DFT results

The point defect In$_\text{Au}$ (site 2 of 3) in orthorhombic Ca$_{2}$Au$_{4}$AgAl$_{3}$ (C222) (1 in 12) was studied in HISS, where its density of states within about 0.4 eV of the Fermi level equals 0.334 states/eV per atom. The point defect Mn$_\text{Ru}$ (next to 8 Al, 1 Ni and 5 Ru) in tetragonal TaRu$_{3}$Ni$_{3}$Al$_{5}$ (P4mm) (1 in 12) was studied in PBEsol, where its density of states within about 0.4 eV of the Fermi level equals 0.554 states/eV per atom, its spin polarisation near the Fermi level equals -5.66 %, its net spin moment of the cell equals 2.567 μB and its largest spin moment on one atom equals 2.430 μB. Within r2SCAN, GaAl3As2P2 (Pm) is found to have a density of 3.485 g/cm³, a mean distance to the nearest neighbour of 2.387 Å, a lattice constant a of 5.560 Å, a lattice constant b of 3.940 Å, a lattice constant c of 7.883 Å and a β of the conventional cell of 90.02 °. Within HSE06, the (10$\bar{1}$0) trigonal YSc$_{2}$S$_{3}$ surface (P$\bar{3}$m1) (6.4 Å film) (remark: doubtful: it includes the strain energy of another functional's geometry) is found to have a surface energy of 1.14 J/m2. The point defect Pb$_\text{Sc}$ in rhombohedral K$_{3}$ScCl$_{6}$ (R$\bar{3}$) (1 in 4) was studied in r²SCANh, where its calculated widest gap near the Fermi level equals 3.077 eV, its calculated gap between filled and empty levels equals 0.863 eV, its net spin moment of the cell equals 1 μB and its largest spin moment on one atom equals 0.233 μB. Within mBEEF, the point defect Zn$_\text{Al}$ in tetragonal Ga$_{3}$AlP$_{2}$As$_{2}$ (P$\bar{4}$m2) (1 in 4) (remark: doubtful: it includes the strain energy of another functional's geometry) is found to have a substitution energy of 1.60 eV. Sr3CaO4 (Cmmm) was studied in PBE0, where its calculated widest gap near the Fermi level equals 5.552 eV and its calculated gap between filled and empty levels equals 5.552 eV. Within HSE06, orthorhombic ZnO (zinc oxide) (Pnma) is found to have a volume of 12.3 Å³/atom. Measurements on ZnO (P63mc) find a volume of 11.90 Å³/atom (293 K, diffraction). tetragonal Y$_{2}$CrAgC (P4/mmm) was studied in r²SCAN+rVV10, where its density of states within about 0.4 eV of the Fermi level equals 0.414 states/eV per atom, its spin polarisation near the Fermi level equals -4.79 % and its largest spin moment on one atom equals 2.466 μB. Within GFN1-xTB (tight binding), diamond-cubic germanium (Fd$\bar{3}$m) is found to have a volume of 24.4 Å³/atom. Measurements on it find a volume of 22.64 Å³/atom (298 K, diffraction). the (11$\bar{2}$0) hexagonal SrAgCu surface (P$\bar{6}$m2) (11.2 Å film) was studied in HSE06 (remark: doubtful: it includes the strain energy of another functional's geometry), where its surface energy equals 0.71 J/m2. A sheet of Te2SeO7 (Pmn21) (2 layers) was studied in MS-B86bl, where its ionization energy equals 8.05 eV. Within HSE06, the (100) orthorhombic LaAuAl surface (Imm2) (6.9 Å film) (remark: doubtful: it includes the strain energy of another functional's geometry) is found to have a surface energy of 1.23 J/m2. The (001) surface of Ag4Cu (C2/c) (9.2 Å film) was studied in HSE06 (remark: doubtful: it includes the strain energy of another functional's geometry), where its surface energy equals 0.82 J/m2. Within PET-MAD-S 1.6+D3(BJ) (machine-learned potential), orthorhombic Mg$_{2}$ZnS$_{2}$Se (Cmc2$_{1}$) is found to have a volume of 22.4 Å³/atom. Within PBEsol, tetragonal CaNbRh$_{2}$ (P4/mmm) is found to have a density of states within about 0.2 eV of the Fermi level of 0.878 states/eV per atom and a mean Fermi velocity of 2.661 10⁵ m/s. Within mBEEF, SrInAlGe2 (P3m1) is found to have a density of states within about 0.4 eV of the Fermi level of 0.102 states/eV per atom. Within HSE06, the point defect Sr$_\text{i}$[0] in tetragonal SrPdZnGe$_{2}$ (I$\bar{4}$m2) (25-atom cell) is found to have a density of states within about 0.4 eV of the Fermi level of 0.235 states/eV per atom. Within SG4, the (010) monoclinic Pt$_{3}$SSe$_{3}$Te$_{2}$ surface (Cm) (7.8 Å film) (remark: doubtful: it includes the strain energy of another functional's geometry) is found to have a surface energy of 0.96 J/m2. The point defect O$_\text{i}$[0] in orthorhombic CrNiGe (Cmcm) (24-atom cell) was studied in HSE06, where its density of states within about 0.4 eV of the Fermi level equals 0.266 states/eV per atom, its net spin moment of the cell equals 0.074 μB and its largest spin moment on one atom equals 3.335 μB. The (010) surface of Y2IrSi (Amm2) (8.3 Å film) was studied in PBEsol, where its density of states within about 0.2 eV of the Fermi level equals 0.807 states/eV per atom. Within PBEsol, a neutral Ca vacancy in CaRh2Ge2 (I4/mmm) (25-atom cell, from the pure elements) is found to have a defect formation energy of 3.34 eV. Within r2SCAN, tetragonal W$_{2}$IrPt (P4/mmm) is found to have a volume of 15.1 Å³/atom. hexagonal SrNi$_{3}$Si$_{2}$ (P6$_{3}$/mmc) was studied in WC, where its density of states within about 0.4 eV of the Fermi level equals 0.500 states/eV per atom.